## TiW [P21/m]
TM results
calculated band gap: 0.00 eV

## tetragonal ordered Mg0.6Zn0.4Te [I-4m2, no. 119], uniaxially strained by +2.25% along [001], zero transverse strain
r²SCAN+D3(BJ) results
mean electronic relative permittivity: 5.977
long-wavelength refractive index (mean over directions): 2.445
birefringence (extraordinary less ordinary index): -0.025

## tetragonal InGa2PSb2 [I-4m2, no. 119]
DFT (PBEsol) results
lowest optical phonon at the zone centre (negative if imaginary): 38.40 cm⁻¹
mean lattice thermal conductivity at 300 K: 8.022 W/(m K)
lattice thermal conductivity across the c axis at 300 K: 8.946 W/(m K)
mean lattice thermal conductivity at 300 K with a single isotope of each element: 8.094 W/(m K)

## tetragonal SrAgGaGe2 (strontium silver gallium germanide) [I-4m2, no. 119]
r2SCAN meta-GGA results
density of states within about 0.2 eV of the Fermi level: 0.238 states/eV per atom
Drude plasma energy (mean over directions): 3.109 eV
Drude plasma energy (in the basal plane): 3.075 eV
Drude plasma energy (along c): 3.175 eV
resistivity times mean free path, ρλ (mean over directions): 37.13 10⁻¹⁶ Ω m²
resistivity times mean free path, ρλ (in the basal plane): 38.31 10⁻¹⁶ Ω m²

## LaYO3 [P-3m1], at 7.5 GPa
evGW@r²SCAN results
calculated band gap: 6.11 eV

## trigonal ordered Ge0.2Si0.8C [P3m1, no. 156]
TPSSh results
calculated band gap: 2.04 eV

## trigonal CaMg7O8 (calcium magnesium oxide) [P3m1, no. 156]
DFT (PBEsol) results
elastic Debye temperature: 482.4 K

## cubic NaRa2O6Br [Fm-3m, no. 225]
r2SCAN meta-GGA results
formation energy: -1.50 eV per atom

## ε-indium monoselenide [P-6m2, no. 187], +2.4% [0001] uniaxial strain
HSE06+D3 results
calculated band gap: 1.39 eV
lab value: unstrained InSe (P-6m2): band gap = 1.31 eV (4 K, near-band-edge photoluminescence peak)

## monoclinic Cu-Au-Sn compound CuAu4Sn [C2/m, no. 12]
DFT (PBEsol) results
density of states within about 0.4 eV of the Fermi level: 0.310 states/eV per atom
shear modulus (Hill average): 20.68 GPa
Young's modulus (Hill average): 58.96 GPa
Poisson's ratio (Hill average): 0.426
longitudinal speed of sound in a polycrystal: 3.197 km/s
transverse speed of sound in a polycrystal: 1.150 km/s

## LiK3S2 [P-4m2]
DFT (PBEsol) results
volume: 28.8 Å³ per atom

## MgSb2 [Immm]
r²SCAN+SOC results
remark: doubtful: it includes the strain energy of another functional's geometry
formation energy: -0.12 eV per atom

## AgSb2 [P-3m1]
HSE06 hybrid DFT results
remark: doubtful
mean Fermi velocity: 9.092 10⁵ m/s

## tetragonal Au-Cu compound Au3Cu [I4/mmm, no. 139]
PET-MAD-S 1.6 (machine-learned potential) results
remark: without LO-TO splitting
highest zone-center phonon: 151 cm⁻¹

## trigonal ordered In0.5Al0.5P0.25As0.75 [P3m1, no. 156], (10-10) biaxial strain, ε = -1.2%
DD-RSH-CAM results
calculated smallest direct gap: 1.713 eV

## tetragonal Ti-Nb-Fe-Pd compound Ti2NbFe2Pd [I4/mmm, no. 139]
HSE06 hybrid DFT results
remark: doubtful: the cells may be in different spin or electronic states, so their differences needn't come from the stated change
energy of mixing from Ti3Fe2Pd and Nb3Fe2Pd in the P4/mmm structure: 76.16 meV/atom

## tetragonal Ti2AlSi (titanium aluminum silicide) [P4/mmm, no. 123]
MACE-MPA-0 (machine-learned potential) results
elastic constant C44: 104.1 GPa
Poisson's ratio (Hill average): 0.298
longitudinal speed of sound in a polycrystal: 7.351 km/s
transverse speed of sound in a polycrystal: 3.942 km/s
elastic Debye temperature: 530.8 K

## orthorhombic SrCa2SSe2 [Immm, no. 71]
PET-MAD-S 1.6 (machine-learned potential) results
bulk modulus: 51 GPa

## orthorhombic Cr-Au compound CrAu2 [Fmmm, no. 69]
HSE06 hybrid DFT results
magnetic moment: 0.00 μB per atom

## tetragonal Nb-Mo compound NbMo2 [P4/mmm, no. 123]
vdW-DF-C09 results
remark: doubtful
density of states within about 0.2 eV of the Fermi level: 0.514 states/eV per atom

## tetragonal RbNaSe (rubidium sodium selenide) [P4/nmm, no. 129]
HSE06 hybrid DFT results
lattice constant a: 4.878 Å
lattice constant c: 7.884 Å
density: 3.318 g/cm³
mean distance to the nearest neighbour: 3.125 Å

## orthorhombic TaVIr2O8 (tantalum vanadium iridium oxide) [Immm, no. 71], +1% biaxial strain parallel to (001), zero out-of-plane strain
PET-OMat-S (machine-learned potential) results
energy relative to the unstrained cell: 4.021 meV/atom
mean in-plane stress, positive in tension: 5.573 GPa

## orthorhombic magnesium orthogermanate (Mg2GeO4) [Fddd, no. 70]
r2SCAN meta-GGA results
volume: 11.1 Å³ per atom
lab value: Mg2GeO4 (Fd-3m): volume = 10.01 Å³/atom (diffraction)

## orthorhombic Zn2GaNO2 [Cmc21, no. 36]
PET-OMat-S (machine-learned potential) results
shear modulus (Hill average): 55.76 GPa
Young's modulus (Hill average): 147.1 GPa
Poisson's ratio (Hill average): 0.319
longitudinal speed of sound in a polycrystal: 6.134 km/s
transverse speed of sound in a polycrystal: 3.163 km/s
elastic Debye temperature: 457.5 K